First-principles data

formula; space group; case; measured; method; remark; result
(111) antifluorite dirubidium selenide surface; -; 18.4 Å thick; -; r2SCAN+rVV10; -; ionization energy 3.20 eV
arsenic; -; 2D form, +2% in-plane biaxial strain; -; HSE06+D3(BJ); -; electron affinity 3.73 eV
CsRbGeF6; F-43m, No. 216; -; -; DFT-PBE; -; "shear modulus (Hill average) 6.13 GPa; Young's modulus (Hill average) 16.19 GPa; highest zone-centre vibration of the computed cell 552.2 cm⁻¹; energy of mixing from Rb2GeF6 and Cs2GeF6 in the Fm-3m structure 4.817 meV/atom; Poisson's ratio (Hill average) 0.321; longitudinal speed of sound in a polycrystal 2.502 km/s"
β-trisilicon tetranitride; P63/m, No. 176; Li_i⁰, calculated in a cell of 28 atoms; -; SCAN; doubtful; "net spin moment of the cell 0.000 μB; largest spin moment on one atom 0.000 μB"
TiSiC2; P3m1, No. 156; -; -; PET-OMat-S (machine-learned potential); -; "shear modulus (Hill average) 79.39 GPa; Young's modulus (Hill average) 206.9 GPa; elastic constant C11 323.6 GPa; elastic constant C12 104.3 GPa; elastic constant C13 97.57 GPa; elastic constant C33 330.2 GPa"
(100) In3PAs2 surface; C2, No. 5; 6.3 Å thick; -; DFT (LDA); -; electron affinity 4.86 eV
(010) 1T'-tantalum(IV) telluride surface; C2/m, No. 12; 5.4 Å thick; -; DFT-PBEsol; -; "mean distance to the nearest neighbour 2.672 Å; distance between the film's outermost nuclei 4.224 Å; shortest distance between two atoms 2.589 Å"
hexagonal FeGe; P6/mmm; (10-10) surface, 5.7 Å film; -; DFT-PBE; -; work function 4.44 eV
W4TeSe7; -; 2D form; -; DFT-PBE; doubtful: it includes the strain energy of another functional's geometry; formation energy -0.49 eV per atom
cobalt nickel boride (CoNiB); Ima2, No. 46; -; -; DFT (r2SCAN); -; magnetic moment 0.50 μB per atom
In5P3As2; Cm, No. 8; V_In⁰ (site 3 of 5), calculated in a cell of 30 atoms; In5P3As2 (alloy, F-43m): band gap 0.93 eV (film, 4 K, photoluminescence); hybrid DFT (HSE06); -; "theoretical widest gap near the Fermi level 0.411 eV; net spin moment of the cell 0.999 μB; largest spin moment on one atom 0.144 μB"
gamma-indium(II) selenide; -; 2D form, layer number N = 1; InSe (layered, R3m): electron affinity 4.45 eV (few layers); DFT (LDA); -; electron affinity 4.75 eV